We ran DFT-HSE06 on TiNbMoRu (F-43m) and found that its formation energy from the elements is -0.45 eV per atom.
We ran PBEsol+DMFT on WC-type MoN ([11-20], [0001] shear strain component = +2.4%) and found that its max. long-lived d moment (PM state) is 0.076 μB, its maximum instantaneous local moment of a d shell is 1.697 μB and its ratio of the quasiparticle effective mass to the band mass is 1.110.
When anti-La2O3-type Mg<sub>3</sub>N<sub>2</sub> is calculated with mBEEF, the cell volume per atom is 11.3 Å3/atom.
We ran DFT-PBEsol on Al4ZrTiO10 (Amm2) and found that its minimum optical phonon frequency ω<sub>min</sub> at the Γ point (imaginary modes negative) is 117.5 cm⁻¹, its direction-averaged optical dielectric constant is 3.926 and its n<sub>avg</sub> (long-wavelength limit, mean over directions) is 1.981.
We ran M11 on cubic Al1 Ir1 Ru1 Ti1 (F-43m) and found that its computed minimum direct band gap is 5.065 eV.
We ran PET-OMat-S+D3(BJ) (machine-learned potential) on tetragonal K1 Li2 Rb1 Te2 (P4mm) and found that its formation energy from the elements is -1.10 eV per atom.
We ran DFT-PBEsol on hexagonal Cu3 Ge1 In2 (P6/mmm) (at the lattice parameters of Ni<sub>3</sub>In<sub>2</sub>Ge) and found that its computed E<sub>gap</sub> is 0.00 eV.
When tetragonal La1 Si1 Sn2 Zn1 (I4mm) is calculated with DFT-HSE06 (remark: doubtful: it includes the strain energy of another functional's geometry), the formation energy from the elements is -0.24 eV per atom.
We ran SevenNet-0 (machine-learned potential) on trigonal C1 Ge5 Si2 (P3m1) and found that its cell volume per atom is 19.4 Å3/atom.
We ran DFT-PBEsol on cubic In1 O4 V1 (F-43m) (at the lattice parameters of InTaO<sub>4</sub>) (remark: without LO-TO splitting) and found that its highest phonon wavenumber at q = 0 (without LO–TO splitting) is 844 cm⁻¹. Experimentally, unstrained In1 O4 V1 (Cmcm) has a highest zone-centre phonon of 918 cm⁻¹ (Raman).
We ran HSE06+D3(BJ) on Au2BrI (P42cm) (remark: doubtful: it relaxed to a cell whose proportions differ from the given one's by over 8%; without LO-TO splitting) and found that its highest phonon wavenumber at q = 0 (without LO–TO splitting) is 237 cm⁻¹.
When CuZnIn (F-43m) (on the lattice of PtZnIn) is calculated with DFT-HSE06, the DOS within ~0.2 eV of E<sub>F</sub> is 0.308 states/eV per atom and the average Fermi velocity is 14.23 10⁵ m/s.
When NaCl-type MgSe (uniaxial [111] strain of -3%) is calculated with DFT-HSE06, the minimum optical phonon frequency ω<sub>min</sub> at the Γ point (imaginary modes negative) is 190.9 cm⁻¹.
We ran DFT-r2SCAN on tetragonal Ga1 P1 Pt5 (P4/mmm) (at the lattice parameters of Pt<sub>5</sub>SnP) and found that its minimum optical phonon frequency ω<sub>min</sub> at the Γ point (imaginary modes negative) is 46.27 cm⁻¹.
We ran DFT-r2SCAN on trigonal Mn2 Ni1 Pt9 (P-3m1) (remark: without LO-TO splitting) and found that its highest phonon wavenumber at q = 0 (without LO–TO splitting) is 213 cm⁻¹.
We ran SevenNet-0 (machine-learned potential) on Mg4Te3O (P-43m) and found that its cell volume per atom is 27.5 Å3/atom.
When stannite Cu<sub>2</sub>ZnGeSe<sub>4</sub> (uniaxial [100] strain of -2.4%) is calculated with DFT-PBEsol, the minimum optical phonon frequency ω<sub>min</sub> at the Γ point (imaginary modes negative) is 58.52 cm⁻¹.
We ran DFT-PBEsol on orthorhombic Al4 Ir1 Pd2 (Cmmm) and found that its elastic Debye temperature θ<sub>D</sub> is 410.5 K.
We ran DFT-PBEsol on monoclinic Ba1 Cl1 H3 Sr1 (C2/m) (remark: without LO-TO splitting) and found that its highest phonon wavenumber at q = 0 (without LO–TO splitting) is 1016 cm⁻¹.
When tetragonal Fe2 N1 V1 Zn1 (P4/mmm) is calculated with DFT-r2SCAN (remark: not the ground state), the net magnetization is 1.15 μB per atom.
When cubic Ba2 O6 Sn1 Zr1 (Fm-3m) (under an applied pressure of 1.5 GPa) is calculated with HISS, the computed minimum direct band gap is 7.047 eV. In the lab, BaZr0.5Sn0.5O3 (alloy, Pm-3m) at ambient pressure shows a band gap of 4.2 eV (UV-vis diffuse reflectance at room temperature).
We ran PET-MAD-S 1.6 (machine-learned potential) on trigonal Al2 Au2 Ba1 Mg1 (P-3m1) (remark: without LO-TO splitting) and found that its highest phonon wavenumber at q = 0 (without LO–TO splitting) is 302 cm⁻¹.
We ran DFT-PBEsol on tetragonal Cd1 Ge1 Na2 Se4 (I-42m) and found that its cell volume per atom is 23.6 Å3/atom.
When MgSc2C2 (P-3m1) is calculated with DFT-PBEsol, the formation energy from the elements is -0.17 eV per atom.